Computed values

compound & space group & system & method & result & measured \\
\hline
InGaBi2 & P-4m2 & (001) surface, 4.8 Å film & MACE-MPA-0 (machine-learned potential) & surface energy per unit area 0.1 J m⁻² & - \\
Cs2SnI6 & Fm-3m & - & DFT-PBE & V/N 49 Å^3/atom & volume 43.67 Å³/atom (293 K, diffraction) \\
CsMoFeP2 & I-4m2 & - & PET-OMat-S (machine-learned potential) & softest optical mode frequency at q = 0 (negative if unstable) 56.85 cm^-1 & - \\
SnGe$_{2}$SeTe$_{2}$ & Cm & (010) facet, 4.2 Å film & DFT-PBEsol & mean nearest-neighbor separation 2.693 Å; film thickness measured between the outermost atomic centers 2.289 Å; shortest interatomic contact 2.551 Å & - \\